## zinc-blende gallium(III) arsenide
PBE+D3 results
bulk elastic modulus: 68 GPa
expt.: bulk modulus = 75 GPa (cubic)

## orthorhombic perovskite samarium scandate
B3LYP results
cell volume per atom: 13 Å^3/atom
expt.: volume = 12.70 Å³/atom (diffraction)

## hcp magnesium metal in P63/mmc
DFT (PBEsol) results
bulk elastic modulus: 38 GPa
expt.: bulk modulus = 35.5 GPa (hcp, 298 K, self-consistent average of single-crystal elastic constants)

## GaBr3 (gallium(III) bromide) in P21/c
DFT (r2SCAN) results
lattice parameter a: 9.031 Å
lattice parameter b: 5.780 Å
unit-cell parameter c: 11.236 Å
∠(a, c): 107.86 deg

## Ag6Mo10O33 in P-1, on the r2SCAN+D4 structure
DFT (r2SCAN) results
high-frequency dielectric constant ε∞: 5.10

## Ca12Al14O33 (C12A7) in I-4
r²SCAN+rVV10 results
maximum phonon frequency at Γ with the non-analytical term correction: 940 cm-1

## Be3Mn4Si3O12S in P-43n
SCAN results
remark: in its own antiferromagnetic order
net magnetization: 0.0 μ_B/atom

## LiZnP (lithium zinc phosphide) in F-43m, at the r2SCAN geometry
hybrid DFT (HSE06) results
theoretical bandgap: 1.9 eV
expt.: band gap = 2.04 eV (half-Heusler)

## inverse spinel magnesium indium sulfide in Imma
DFT (PBEsol) results
remark: in the model cell's axes, which needn't be the real crystal's
C11: 122 GPa
C12: 38.5 GPa
C13: 62.5 GPa
C33: 91.9 GPa
C44: 37.8 GPa
C66: 14.6 GPa

## spinel ZnCr2Se4
vdW-DF-cx results
local spin moment on Cr: 2.81 Bohr magnetons
expt.: ordered moment = 3.04 μB (for Cr, at 1.5 K, by neutron diffraction, on a powder)

## Be3Al2Si6O18 beryl
DFT (r2SCAN) results
static εr: 5
expt.: static permittivity = 6.75 (beryl)

## LiV3O8 (lithium trivanadate) in P21/m
r²SCANh results
remark: the highest polar mode's
TO(Γ) frequency: 1079 cm-1